First-principles data

With HSE06, we obtain for Au2GaAsSe4 in I-4 (on the lattice of Ag2GaAsSe4) a calculated E_g (direct) of 1.359 eV and a median optical transition energy of 3.308 eV.
Calculations on trigonal Cd2MgSSe2 in P-3m1, trigonal with B1WC yield a calculated E_g (direct) of 2.058 eV.
Calculations on tetragonal Pb4Zr3O10 in I4/mmm, tetragonal with PBEsol yield a calculated E_g (direct) of 2.087 eV.
With SCAN0, we obtain for hexagonal krypton in P6_3/mmc, hexagonal a calculated E_g (direct) of 9.785 eV. Experimentally, Kr (solid, Fm-3m) has a band gap of 11.61 eV.
With BEEF-vdW, we obtain for kesterite-type copper zinc tin sulphide (+0.8% biaxial strain in the (110) plane) (remark: doubtful: the gap is so narrow that the bands may be crossed or inverted) a calculated E_g (direct) of 0.125 eV.
With HSE06, we obtain for orthorhombic AgMnTiS4 in Imma, orthorhombic (-3% biaxial strain in the (001) plane) (remark: doubtful) a calculated E_g (direct) of 0.388 eV.
Calculations on zinc blende cadmium(II) selenide (+2.4% biaxial strain in the (110) plane, other dimensions held) with GW (G₀W₀@HSE06) yield a calculated E_g (direct) of 1.640 eV. When unstrained CdSe (zincblende, F-43m) is measured, the band gap is 1.7 eV (300 K).
Calculations on CaHF in Pmmn with HSE06 yield a calculated E_g (direct) of 3.824 eV and a median optical transition energy of 11.02 eV.
Calculations on CS2 in Pbcn with r2SCAN yield a calculated E_g (direct) of 3.410 eV.
Calculations on tetragonal bismuth oxyselenide in I4/mmm, tetragonal (+0.75% shear strain between [001] and [100]) with LAK yield a calculated E_g (direct) of 1.743 eV.
Calculations on tetragonal SrInAlS4 in P4/nbm, tetragonal (on the lattice of SrGaAlS4) with PBEsol yield a calculated E_g (direct) of 2.849 eV.
Calculations on GaN in P63/mmc with optB88-vdW yield a calculated E_g (direct) of 1.685 eV. Experimentally, GaN (hexagonal, P63mc) has a band gap of 3.4 eV.
With DD-r²SCANH, we obtain for monoclinic tellurium(IV) oxide in C2/c, monoclinic (+4.5% shear strain between [100] and [010]) a calculated E_g (direct) of 5.572 eV. In the lab, unstrained TeO2 (alpha-TeO2 (paratellurite), P41212) shows a smallest direct gap of 3.79 eV (powder, diffuse reflectance spectroscopy).
With HISS, we obtain for orthorhombic ZnGaSnSb3 in Imm2, orthorhombic (remark: doubtful) a calculated E_g (direct) of 0.568 eV.
Calculations on C4H8N2O4 in C2/m (+2.4% shear strain between [100] and [010]) with HSE06+D3 yield a calculated E_g (direct) of 4.582 eV, a ΔE vs. the undeformed cell of 0.179 meV per atom and a tangential stress of 0.277 GPa.
Calculations on Cu2ZnSiS4 in Pmn21 with DD-r²SCANH yield a calculated E_g (direct) of 2.791 eV and a median optical transition energy of 7.308 eV. In the lab, it shows a smallest direct gap of 3.39 eV (wurtz-stannite, single crystal, E perpendicular to c, extrapolated to 0 K, piezoreflectance).